r2SCAN run on TiCo₃, (111) slab, about 8 Å thick, with Rh for the outermost Co finished: net magnetic moment μ = 0.5 μB per atom
PBE run on (100) VOTe surface in Cmmm, orthorhombic, 6.4 Å film finished: net magnetic moment μ = 0.3 μB per atom
LDA run on MnGaGe in P4/nmm, tetragonal finished: net magnetic moment μ = 0.6 μB per atom [experiment: saturation moment per atom 0.5533 μB (4.2 K, saturation magnetization)]
PBEsol run on Fe₂PtCo in Pmmm, orthorhombic finished: net magnetic moment μ = 1.8 μB per atom